Calculated properties

GGA-PBE predicts that Al₂CuTa [I4/mmm] (in the unit cell of TaTiAl₂) (remark: without LO-TO splitting) has a highest Γ-point phonon frequency of 271 1/cm. HSE gives a two-dimensional structure of TiZrHfSe₆ (remark: doubtful: the step to a band edge, which was taken from another method's bands, may not hold here) a calculated band-gap energy of 0.73 eV. r²SCAN predicts that AlW₄Nb₂Ta [P4/mmm] (+2.4% equibiaxial strain in (110)) has an atomic volume of 17.0 Å³ per atom. PET-OMat-S (machine-learned potential) predicts that Al₃Sc₄N₇ [C2/m] has a lowest Γ-point phonon frequency excluding acoustic modes (imaginary reported as negative) of 119.4 1/cm. SevenNet-l3i5+D3(BJ) (machine-learned potential) gives Ti₂LaNaO₆ [I4̄2m] a ΔHf of -3.10 eV per atom. GGA-PBEsol gives palmierite-type V₂Sr₃O₈ a CBM effective mass of 1.99 mₑ. r²SCAN gives VBa₆SiO₁₀ [I4̄2m] a calculated band-gap energy of 0.47 eV. GGA-PBEsol gives Ni (remark: doubtful) a ρ_calc of 9.358 g cm⁻³. In the lab, it shows a density of 8.9 g/cm³ (fcc, 298 K). optB88-vdW predicts that ZrSn3S8 [C2/m] (-0.5% uniaxial strain along [010]) has an energy relative to the unstrained structure of 0.209 meV atom⁻¹ and a uniaxial stress σ (positive in tension) of -0.580 GPa. GGA-PBEsol gives kesterite ZnAg₂SiSe₄ a ΔHf of -0.35 eV per atom. HSE06@PBE gives NaMoCs₂F₆ [Fm3̄m] (+2.4% equibiaxial strain in (111)) a net magnetic moment μ of 0.30 μB/atom. GGA-PBEsol gives a two-dimensional structure of Sn₂Ge₂Se₅S₃ (biaxially strained in plane by +1.2%) (remark: doubtful) an IP of 6.13 eV. MACE-MPA-0 (machine-learned potential) predicts that ZrFe₂BaO₆ [R3] has an atomic volume of 12.9 Å³ per atom. GGA-PBEsol predicts that rutile TiO₂ [P4₂/mnm] (-0.5% equibiaxial strain in (001)) has a lowest Γ-point phonon frequency excluding acoustic modes (imaginary reported as negative) of 78.96 1/cm. GGA-PBEsol gives Hf₂Ti₃C₂N₃ [Imm2] (+1% equibiaxial strain in (001)) a calculated band-gap energy of 0.00 eV. r²SCAN gives Mo₅Ta₃ [Pmmm] an atomic volume of 16.5 Å³ per atom. GGA-PBEsol gives TiSiN2O [Cc] a Voigt–Reuss–Hill shear modulus of 44.35 GPa, an isotropic Young's modulus in the Voigt–Reuss–Hill (VRH) scheme of 117.1 GPa, a VRH Poisson's ratio of 0.320, a longitudinal acoustic velocity (polycrystalline average) of 7.692 km s⁻¹ and a polycrystalline transverse sound velocity of 3.960 km s⁻¹. r²SCAN gives HfNbO₄ [Cmmm] (at 8 GPa) an average DOS within approximately ±0.2 eV of the Fermi level of 0.414 states/eV per atom. HSE06@PBE predicts that LiSbTe2 [P-3m1] (-1% uniaxial strain along [0001]) has a calculated band-gap energy of 0.92 eV. GGA-PBE predicts that Pt has an atomic volume of 15.6 Å³ per atom. Experiment gives Pt (Fm-3m) a volume of 15.09 Å³/atom (diffraction). PBE+U predicts that MnLaLiO₄ [P4/nmm] has an atomic volume of 12.0 Å³ per atom. r²SCAN predicts that ReMoS₄ [P6̄m2] (remark: doubtful: it includes the strain energy of another functional's geometry) has a ΔHf of -0.63 eV per atom. r²SCAN predicts that Li2ThN2 [P-3] (at 9 GPa) has a cell length a of 6.286 Å, a lattice parameter c of 5.342 Å, a ρ_calc of 7.466 g cm⁻³, a mean NN distance of 2.040 Å, a minimum distance from N to its nearest neighbors of 1.944 Å and a maximum first-shell bond length around nitrogen of 2.069 Å. When Li2ThN2 (P-3) at ambient pressure is measured, a = 6.398, c = 5.547 Å (diffraction) and the density is 6.98 g/cm³ (X-ray density). PET-OMat-S (machine-learned potential) predicts that Al₆WNb [P4/mmm] (at 8 GPa) has a lowest Γ-point phonon frequency excluding acoustic modes (imaginary reported as negative) of 122.6 1/cm. GGA-PBEsol predicts that LiKH₂S₂ [P4̄m2] has a CBM effective mass of 0.47 mₑ. GGA-PBE predicts that rock-salt SnS [Fm-3m] has a ρ_calc of 5.041 g cm⁻³, a mean NN distance of 2.917 Å, a cell length a of 5.835 Å and an average distance from the Sn site to its 6 nearest neighbors of 2.917 Å. When it is measured, a = 5.8 Å (NaCl type, 298 K). When SnS (orthorhombic, Pnma) is measured, the density is 5.08 g/cm³. PET-MAD-S 1.6 (machine-learned potential) gives Ga₂AsSb [R3m] (in the unit cell of In₂AsSb) a C44 of 25.10 GPa, a VRH Poisson's ratio of 0.096, a longitudinal acoustic velocity (polycrystalline average) of 3.649 km s⁻¹, a polycrystalline transverse sound velocity of 2.440 km s⁻¹ and a Debye temperature from elastic constants of 251.2 K. AM05 gives Cu₂OS [P6̄m2] (at 10 GPa) a calculated band-gap energy of 0.00 eV. GGA-PBE predicts that B2 AlIr [Pm3̄m] (at 8 GPa) has an average DOS within approximately ±0.2 eV of the Fermi level of 0.230 states/eV per atom and an avg. Fermi velocity vF of 3.967 10⁵ m/s. GGA-PBEsol gives AlScGa₄In₂Se₁₂ [P1] (-1.5% equibiaxial strain in (010)) a calculated band-gap energy of 0.65 eV. r²SCAN predicts that In₂IrLi [Fm3̄m] has an average DOS within approximately ±0.2 eV of the Fermi level of 0.350 states/eV per atom and an avg. Fermi velocity vF of 9.409 10⁵ m/s. GGA-PBE predicts that AlGaLi₂O₄ [C2/m] (+2% equibiaxial strain in (001)) has an atomic volume of 8.9 Å³ per atom.